| compound | symmetry | case | functional | result | experimental value |
|---|---|---|---|---|---|
| trigonal PtPdS₂ | P3̄m1, No. 164 | - | PBE+rVV10L | near-Fermi-level density of states (DOS, window half-width ≈ 0.2 eV) 0.431 states/eV per atom; Fermi-surface average of v_F 3.902 10⁵ m/s | - |
| orthorhombic ordered Mg₀.₇₅Zn₀.₂₅O | Cmmm, No. 65 | +2.4% biaxial strain in the (001) plane | AM05 | volume 10.0 Å³ per atom | - |
| orthorhombic strontium titanium trioxide (SrTiO₃) | Amm2, No. 38 | -0.8% uniaxial strain along [100] | PBEsol | cell parameter a 3.861 Å; unit-cell edge length b 5.526 Å; unit cell dimension c 5.533 Å; density 5.161 g/cm^3; average nearest-neighbor distance ⟨d_NN⟩ 2.061 Å; mean transverse normal strain 0.255 % | unstrained SrTiO3 (Pm-3m): density 5.13 g/cm³ (synthetic) |
| tetragonal ZrHfSi₂O₈ | I4̄, No. 82 | +1% uniaxial strain along [001] | PBEsol | average electron effective mass 6.44 m_e | - |
| rhombohedral Ta₂LiKSe₆ | R3, No. 146 | - | PBE | hole eff. mass (directional harmonic avg.) 0.994 m_e | - |
| monoclinic Sn₂ZrN₄ | Pm, No. 6 | - | PET-OMat-S (machine-learned potential) | lowest q = 0 optical phonon frequency ν_opt (minus sign if imaginary) -66.86 1/cm | - |
| tetragonal ScLuO₂Br₂ | P4mm, No. 99 | - | PBE+D3(BJ) | ΔH_f -3.00 eV per atom | - |
| orthorhombic KNa₂Se₃ | Amm2, No. 38 | - | LDA | calculated energy gap 0.15 eV | - |
| hexagonal scandium monotelluride (ScTe) | P6₃/mmc, No. 194 | - | PBE | near-Fermi-level density of states (DOS, window half-width ≈ 0.2 eV) 0.583 states/eV per atom | - |
| trigonal ordered Sn₀.₂Si₀.₈C | P3m1, No. 156 | at 1.5 GPa | PBE | cell parameter a 3.185 Å; unit cell dimension c 13.11 Å; density 4.199 g/cm^3; average nearest-neighbor distance ⟨d_NN⟩ 1.904 Å; shortest Si–neighbor distance in the first coordination shell 1.851 Å; maximum first-shell Si–neighbour separation r_max 1.940 Å | - |
| trigonal Cd₂BaCSe | P3m1, No. 156 | - | PET-MAD-S 1.6+D3(BJ) (machine-learned potential) | single-crystal elastic constant C44 36.93 GPa; Hill-averaged Poisson ratio 0.264; aggregate compressional wave velocity V_P 3.984 km/s; speed of sound (shear waves, polycrystal) 2.255 km/s; Debye temperature (elastic) 261.2 K | - |
| LiTaO3 | P4/mbm | - | PBE | calculated energy gap 2.39 eV | LiTaO3 (R3c): band gap 4.7 eV |
| orthorhombic ordered Hf₀.₅Ti₀.₅O₂ | Pmc2₁, No. 26 | -1.5% biaxial strain in the (100) plane | AM05 | calculated minimum direct band gap 3.024 eV | - |
| orthorhombic GeSi₂O₆ | C222, No. 21 | +0.8% uniaxial strain along [100] | PBE | cell parameter a 5.209 Å; unit-cell edge length b 9.093 Å; unit cell dimension c 5.673 Å; density 2.778 g/cm^3; average nearest-neighbor distance ⟨d_NN⟩ 1.639 Å; shortest Si–neighbor distance in the first coordination shell 1.623 Å | - |
| zinc-blende cadmium monosulfide | - | - | PBE | volume 25.9 Å³ per atom | volume 24.81 Å³/atom (diffraction) |
| hexagonal MoTiN₂ | P6̄m2, No. 187 | +2% biaxial strain in the (0001) plane | PBE | near-Fermi-level density of states (DOS, window half-width ≈ 0.2 eV) 0.387 states/eV per atom; Fermi-surface average of v_F 1.956 10⁵ m/s | - |